First-principles data

Formula	Symmetry	System	Method	Result	experiment
lithium manganese(III,IV) oxide (LiMn2O4)	Imma, no. 74	-	r²SCAN	computed min. direct gap 0.68 eV	LiMn2O4 (Fd-3m): band gap 1.2 eV
Ni5Mn2O8	Immm	-	r2SCAN+U	computed min. direct gap 1.45 eV	-
ZrTaB4 (zirconium tantalum boride)	P6/mmm, no. 191	-	r²SCAN	shear modulus G 229 GPa; elastic modulus 539 GPa	-
Co3H (cobalt hydride)	P6322, no. 182	double counting: fixed, kelvin: 1200	PBEsol+DMFT at 1200 K with a fixed double counting, paramagnetic	DMFT gap in the paramagnetic phase 0.0 eV; effective mass enhancement from dynamical mean-field theory 1.9; γ_DMFT per f.u. 51.4 mJ/(mol K²); maximum persistent local moment μ_loc (one Cartesian component, paramagnetic DMFT) 0.9 μB; largest DMFT instantaneous local moment m_inst along the spin quantisation axis 1.58 μB	-
Sc3BePb intermetallic	Pm-3m, no. 221	-	r²SCAN	V/N 22.4 A^3/atom	-
Mg2(BO3)F	Pna21, no. 33	-	r2SCAN+U	mass density 3.13 g/cc	-
LiAu2 intermetallic	Fd-3m, no. 227	-	r²SCAN	mass density 11.56 g/cc; cohesive energy per atom 3.14 eV/atom; N(E_F) 0.28 per eV per atom	-
zinc fluorozirconate (ZnZrF6)	P-31c, no. 163	-	GGA-PBE	ΔH_f -3.19 eV/atom	-
Nd2Ta2O7Cl2	C2/m, no. 12	-	HSE	ΔH_f -3.11 eV/atom	-
PbBiO2F	Pnma, no. 62	-	r2SCAN+rVV10	total magnetic moment per atom 0.00 μB per atom	-
K2CoO2	Cmcm	-	r2SCAN+rVV10	ΔH_f -1.29 eV/atom	-
RaMnO(BO3)	P-6	-	r2SCAN+U+rVV10	ΔH_f -2.60 eV/atom	-
Li2RhAl intermetallic	F-43m, no. 216	-	GGA-PBE	ΔH_f -0.48 eV/atom	-
Sc2AgAl intermetallic	Fm-3m, no. 225	-	GGA-PBE	ΔH_f -0.36 eV/atom	-
TaNiIr	Imm2	-	r²SCAN	shear modulus G 88 GPa; elastic modulus 238 GPa	-
MnFeOF3	P-421m, no. 113	-	r2SCAN+U	total magnetic moment per atom 0.00 μB per atom	-